Computed values

According to hybrid DFT (HSE06), the (100) surface of Mg2ZnSSe2 (space group Cmc21) (12.3 Å film) has a theoretical band gap of 3.63 eV. According to MS1, tetragonal HgZn2Te3 (space group #119) has a theoretical band gap of 0.49 eV. At the DFT (r2SCAN) level, a (311)-oriented surface of cubic Pd3In (space group #221) (7.2 Å film) shows a theoretical band gap of 0.00 eV. At the hybrid DFT (HSE06) level, monoclinic In2AlPSbAs (space group #6) shows a theoretical band gap of 0.52 eV. At the DFT-PBEsol level, an isolated sheet of monoclinic SiTe2 (silicon ditelluride) (space group #14) (2 layers) shows a theoretical band gap of 1.22 eV. According to HISS, a (100)-oriented surface of tetragonal K2NaCdF6 (space group #87) (9.0 Å film) has a theoretical band gap of 0.00 eV. At the HISS+SOC level, the (11-20) surface of KBrF6 (space group R-3m) (11.5 Å film) shows a theoretical band gap of 5.42 eV. At the HISS level, an isolated sheet of monoclinic ordered Sn0.5Ge0.5In2Te4 (space group #12) (2 layers) (remark: doubtful: the cells may differ in a second way, such as a distortion that only some of them made, so their differences needn't come from the stated change) shows a theoretical band gap of 0.47 eV. At the DFT-PBEsol level, a (010) film of CrRh2 (about 14 Å thick ({10-10} on the underlying hexagonal axes), with Ni for the outermost Rh) shows a theoretical band gap of 0.00 eV. According to SOGGA, tetragonal Hf4NiAl (space group #124) has a theoretical band gap of 0.00 eV. According to N12-SX, Sn3SiGe4C8 (space group Fmm2) has a theoretical band gap of 2.32 eV. At the DFT-PBEsol level, monoclinic Ba2Au2Sn (space group #12) shows a theoretical band gap of 0.00 eV. According to DFT (r2SCAN), the (100) surface of TaNbSe8 (space group P422) (17.6 Å film) has a theoretical band gap of 0.00 eV. According to DFT-PBEsol, cubic Mo3Rh (space group #223) has a theoretical band gap of 0.00 eV. According to hybrid DFT (HSE06), cubic Ti4Ni3Ag5Al4 (space group #215) has a theoretical band gap of 0.00 eV. At the DFT (r2SCAN) level, TiAuIn2 (space group P4/mmm) shows a theoretical band gap of 0.00 eV. At the DFT (r2SCAN) level, a (11-20)-oriented surface of hexagonal NbCrGaC (space group #186) (4.5 Å film) shows a theoretical band gap of 0.00 eV. According to DFT-PBEsol, monoclinic PtI2Br (space group #15) (remark: doubtful: the gap is so narrow that the bands may be crossed or inverted) has a theoretical band gap of 0.12 eV. At the hybrid DFT (HSE06) level, tetragonal MoPt3 (space group #139) shows a theoretical band gap of 0.00 eV. At the hybrid DFT (HSE06) level, a (001)-oriented surface of cubic CdO (cadmium(II) oxide) (space group #223) (11.4 Å film) shows a theoretical band gap of 1.05 eV. Experiment gives bulk CdO (rocksalt, Fm-3m) a band gap of 0.84 eV (300 K, indirect). According to hybrid DFT (HSE06), the (101) surface of Sr2BiF2 (space group I4/mmm) (15.5 Å film) has a theoretical band gap of 0.00 eV. At the hybrid DFT (HSE06) level, monoclinic PdPtPTe3 (space group #12) shows a theoretical band gap of 0.00 eV. According to rVV10, an isolated sheet of trigonal Mg2Al2Se5 (space group #164) (2 layers) has a theoretical band gap of 1.27 eV. According to PBEsol+DMFT, a (001)-oriented surface of tetragonal Sc2Ti2CBi2 (space group #139) (14.9 Å film) has a theoretical band gap of 0.00 eV. At the r2SCAN+rVV10 level, a (001)-oriented surface of orthorhombic NaCdAs (space group #62) (8.0 Å film) shows a theoretical band gap of 0.42 eV. At the HSE12s level, a (100)-oriented surface of tetragonal YTe2 (space group #129) (6.6 Å film) shows a theoretical band gap of 0.00 eV. At the GAM level, chalcopyrite silver aluminium sulfide shows a theoretical band gap of 2.41 eV. Measurements on it find a band gap of 3.13 eV (single crystal, room-temperature gap). At the DFT (r2SCAN) level, a (110)-oriented surface of tetragonal Pd4NiIn5 (space group #123) (9.0 Å film) shows a theoretical band gap of 0.00 eV. At the hybrid DFT (HSE06) level, the (110) surface of FeB-type TiSi (space group Pnma) (6.3 Å film) shows a theoretical band gap of 0.00 eV. Experiment gives bulk TiSi (Pnma) a band gap of 0 eV (metallic, no gap). At the hybrid DFT (HSE06) level, tetragonal PrSF (space group #129) shows a theoretical band gap of 2.03 eV. As measured, it has an optical gap of 2.6 eV (tetragonal, PbFCl type, diffuse reflectance). At the hybrid DFT (HSE06) level, a (10-10)-oriented surface of rhombohedral SrAu6Ge (space group #166) (9.9 Å film) shows a theoretical band gap of 0.00 eV. At the DFT (r2SCAN) level, TiVMn2S8 (space group P-1) shows a theoretical band gap of 0.00 eV.